Simulation summary

monoclinic TlYP2Se6 (space group P21, monoclinic); hybrid DFT (HSE06); calculated minimum vertical gap between the valence and conduction bands 2.49 eV; calculated band-gap energy (incl. SOC) 2.19 eV
CuFeGaO4 (space group Imma); r²SCAN+U; calculated minimum vertical gap between the valence and conduction bands 0.83 eV
rhombohedral ScAl2CON (space group R-3m, rhombohedral); hybrid DFT (HSE06); calculated minimum vertical gap between the valence and conduction bands 1.86 eV
cubic BiRhTe (space group P213, cubic); hybrid DFT (HSE06); calculated minimum vertical gap between the valence and conduction bands 0.62 eV
monoclinic Na3GaS3 (space group P21/c, monoclinic); hybrid DFT (HSE06); calculated minimum vertical gap between the valence and conduction bands 4.06 eV
rhombohedral ZnBe3Se4 (space group R3m, rhombohedral); hybrid DFT (HSE06); calculated minimum vertical gap between the valence and conduction bands 3.88 eV; calculated band-gap energy (incl. SOC) 2.92 eV; density 4.57 g/cc; ΔE vs. competing phases 39 meV/atom
orthorhombic InGaS3 (space group Cmc21, orthorhombic); HSE06+D3; calculated minimum vertical gap between the valence and conduction bands 3.00 eV; calculated band-gap energy (incl. SOC) 2.85 eV; density 4.34 g/cc; ΔE vs. competing phases -10 meV/atom; vs experiment: InGaS3 (P61): band gap = 2.73 eV (imaging spectroscopic ellipsometry)
orthorhombic Lu2TiO5 (space group Cmcm, orthorhombic); hybrid DFT (HSE06); calculated minimum vertical gap between the valence and conduction bands 4.95 eV; calculated band-gap energy (incl. SOC) 4.85 eV; density 7.14 g/cc; ΔE vs. competing phases 61 meV/atom
chalcopyrite MgSiP2 (space group I-42d); hybrid DFT (HSE06); calculated minimum vertical gap between the valence and conduction bands 2.00 eV; vs experiment: band gap = 2.03 eV (chalcopyrite, 298 K, pseudodirect, E perpendicular to c, photoconductivity)
monoclinic Na6ZnSn2 (space group C2/m, monoclinic); DFT (r2SCAN); calculated minimum vertical gap between the valence and conduction bands 0.49 eV
monoclinic ordered Ta0.5Nb0.5O2 (space group P21, monoclinic); hybrid DFT (HSE06); calculated minimum vertical gap between the valence and conduction bands 1.57 eV; density 8.03 g/cc; ΔE vs. competing phases 60 meV/atom
rhombohedral RbZn4P3 (space group R-3m, rhombohedral); hybrid DFT (HSE06); calculated minimum vertical gap between the valence and conduction bands 1.26 eV; density 4.35 g/cc; ΔE vs. competing phases 8 meV/atom
hexagonal HoBr2F (space group P63/mmc, hexagonal); hybrid DFT (HSE06) (remark: 4f levels left out); calculated minimum vertical gap between the valence and conduction bands 5.06 eV
TaSbO4 (space group Pnna); hybrid DFT (HSE06); calculated minimum vertical gap between the valence and conduction bands 4.16 eV; density 7.41 g/cc; ΔE vs. competing phases -25 meV/atom; vs experiment: TaSbO4 (stibiotantalite, Pna21): density = 7.53 g/cm³ (calculated from X-ray cell); TaSbO4 (Pna21): band gap = 3.7 eV (powder, diffuse reflectance)
monoclinic Y4Ga2O9 (space group P21/c, monoclinic); hybrid DFT (HSE06); calculated minimum vertical gap between the valence and conduction bands 5.33 eV; calculated band-gap energy (incl. SOC) 5.33 eV
monoclinic ZrW2O8 (space group C2/c, monoclinic); hybrid DFT (HSE06); calculated minimum vertical gap between the valence and conduction bands 4.85 eV; vs experiment: ZrW2O8 (P213): band gap = 4.0 eV